{"compound": "MoS3TeW", "space_group": "P3m1, trigonal", "method": "DFT (LDA)", "theoretical max. energy gap near E_F [eV]": 0.209, "theoretical E_LUMO − E_HOMO [eV]": 0.209}
{"compound": "Sc4InN5", "space_group": "R-3m", "method": "DFT (LDA)", "theoretical max. energy gap near E_F [eV]": 0.364, "theoretical E_LUMO − E_HOMO [eV]": 0.364}
{"compound": "cubic perovskite KMgF3", "space_group": "Pm-3m", "method": "PBE+U+D3", "theoretical max. energy gap near E_F [eV]": 6.914, "theoretical E_LUMO − E_HOMO [eV]": 6.914}
{"compound": "pyrargyrite (silver thioantimonite)", "space_group": "R3c, rhombohedral", "system": "Sn_Sb, sublattice concentration 1/6", "method": "DFT (r2SCAN)", "theoretical max. energy gap near E_F [eV]": 1.040, "theoretical E_LUMO − E_HOMO [eV]": 0.000, "expt.": "undoped Ag3SbS3 (R3c): band gap 1.77 eV (single crystal, thermal gap from intrinsic conductivity, conductivity vs temperature)"}
{"compound": "BiSb3Te6", "space_group": "Cm", "method": "HSE06@PBE", "theoretical max. energy gap near E_F [eV]": 0.492, "theoretical E_LUMO − E_HOMO [eV]": 0.492, "expt.": "BiSb3Te6 (alloy, R-3m): band gap 0.17 eV (FTIR absorption edge)"}
{"compound": "Ge2N4Sn", "space_group": "Cc, monoclinic", "method": "WC", "theoretical max. energy gap near E_F [eV]": 0.830, "theoretical E_LUMO − E_HOMO [eV]": 0.830}
{"compound": "GeSi", "space_group": "Cm, monoclinic", "system": "neutral Ge_Si (next to 3 Ge and 1 Si), 32-atom supercell under -2% (11-20) biaxial strain ({110} of the parent cubic lattice)", "method": "PBE0", "theoretical max. energy gap near E_F [eV]": 1.276, "theoretical E_LUMO − E_HOMO [eV]": 1.276, "expt.": "Si0.5Ge0.5 (alloy, amorphous): optical gap 1.45 eV (film, hydrogenated a-Si,Ge:H, about 50 at.% Ge, glow discharge, Tauc plot)"}
{"compound": "GeN4Si2", "space_group": "R3m, rhombohedral", "system": "C_N (site 3 of 4), sublattice concentration 1/16", "method": "r2SCANh", "theoretical max. energy gap near E_F [eV]": 1.814, "theoretical E_LUMO − E_HOMO [eV]": 0.000, "total spin moment per cell [μ_B]": 1, "largest atomic spin magnetic moment [μ_B]": 0.358}
{"compound": "Hf3S8Sn", "space_group": "P-3m1, trigonal", "method": "HSE06@PBE", "theoretical max. energy gap near E_F [eV]": 1.747, "theoretical E_LUMO − E_HOMO [eV]": 1.747}
{"compound": "Li2Si2O5 (lithium disilicate)", "space_group": "Ccc2, orthorhombic", "method": "DFT (PBEsol)", "theoretical max. energy gap near E_F [eV]": 5.181, "theoretical E_LUMO − E_HOMO [eV]": 5.181}
{"compound": "In3NaP4Sr", "space_group": "P-43m, cubic", "system": "Mg_Na, sublattice concentration 1/4", "method": "RPBE", "theoretical max. energy gap near E_F [eV]": 0.346, "theoretical E_LUMO − E_HOMO [eV]": 0.000}
{"compound": "AlN4ScY2", "space_group": "P2/m, monoclinic", "system": "neutral Al_Y (site 1 of 2), 32-atom supercell", "method": "hybrid DFT (HSE06)", "theoretical max. energy gap near E_F [eV]": 1.612, "theoretical E_LUMO − E_HOMO [eV]": 1.612}
{"compound": "β′-molybdenum(VI) oxide", "method": "DFT (PBEsol)", "theoretical max. energy gap near E_F [eV]": 1.349, "theoretical E_LUMO − E_HOMO [eV]": 1.349, "expt.": "MoO3 (orthorhombic alpha-MoO3, Pnma): band gap 3.2 eV"}
{"compound": "InGaN2", "space_group": "R3m", "method": "PBE+D3(BJ)", "theoretical max. energy gap near E_F [eV]": 0.247, "theoretical E_LUMO − E_HOMO [eV]": 0.247, "expt.": "In0.5Ga0.5N (alloy, wurtzite, P63mc): band gap 1.75 eV (film, 295 K, optical absorption)"}
{"compound": "Al2BiLuO6", "space_group": "R3, rhombohedral", "system": "Sn_Bi, sublattice concentration 1/4", "method": "DFT (r2SCAN)", "theoretical max. energy gap near E_F [eV]": 1.377, "theoretical E_LUMO − E_HOMO [eV]": 0.695}
{"compound": "LiAgGa2Te4", "space_group": "I-4", "system": "Mn substituting for Ag, 1 in 4", "method": "DFT (PBEsol)", "theoretical max. energy gap near E_F [eV]": 0.662, "theoretical E_LUMO − E_HOMO [eV]": 0.000}
{"compound": "Al2AsP", "space_group": "R3m, rhombohedral", "method": "revPBE+D3(BJ)", "theoretical max. energy gap near E_F [eV]": 1.425, "theoretical E_LUMO − E_HOMO [eV]": 1.425}
{"compound": "Ti3SiO8", "space_group": "P-4m2", "system": "As substituting for O (next to 2 Ti), 1 in 16", "method": "PBEsol0", "remark": "doubtful", "theoretical max. energy gap near E_F [eV]": 2.072}
{"compound": "AlAs5Ga2In2", "space_group": "Cm, monoclinic", "system": "neutral Al_Ga (site 2 of 2), 30-atom supercell", "method": "PBEsol+D3(BJ)", "theoretical max. energy gap near E_F [eV]": 0.356, "theoretical E_LUMO − E_HOMO [eV]": 0.356}
{"compound": "Si (silicon)", "space_group": "I41/amd, tetragonal", "system": "neutral O_i, +1% biaxial strain in the (001) plane, 32-atom supercell", "method": "AM05", "theoretical max. energy gap near E_F [eV]": 0.481, "theoretical E_LUMO − E_HOMO [eV]": 0.481, "expt.": "Si (Fd-3m): band gap 1.14 eV (undoped)"}
{"compound": "La2Ti2O7", "space_group": "Cmc21", "system": "In substituting for Ti (site 2 of 2), 1 in 8", "method": "hybrid DFT (HSE06)", "theoretical max. energy gap near E_F [eV]": 2.568, "theoretical E_LUMO − E_HOMO [eV]": 1.855, "total spin moment per cell [μ_B]": 1, "largest atomic spin magnetic moment [μ_B]": 0.533, "expt.": "undoped La2Ti2O7 (monoclinic perovskite, P21): band gap 3.8 eV"}
{"compound": "rutile SnO2", "space_group": "P42/mnm", "system": "N substituting for O, 1 in 32", "method": "DFT (r2SCAN)", "theoretical max. energy gap near E_F [eV]": 1.806, "theoretical E_LUMO − E_HOMO [eV]": 1.806, "expt.": "undoped SnO2 (rutile, P42/mnm): band gap 3.7 eV (0 K)"}
{"compound": "alpha-lithium aluminum oxide", "system": "Pb_Al, in-plane biaxial strain of +1%, (0001) orientation (pseudocubic {111}), 1-in-13 substitution", "method": "DFT (PBEsol)", "theoretical max. energy gap near E_F [eV]": 3.135, "theoretical E_LUMO − E_HOMO [eV]": 0.241}
{"compound": "PdPtS4", "system": "neutral V_Pd in a sheet, 36-atom supercell", "method": "DFT (PBEsol)", "theoretical max. energy gap near E_F [eV]": 0.450, "theoretical E_LUMO − E_HOMO [eV]": 0.450}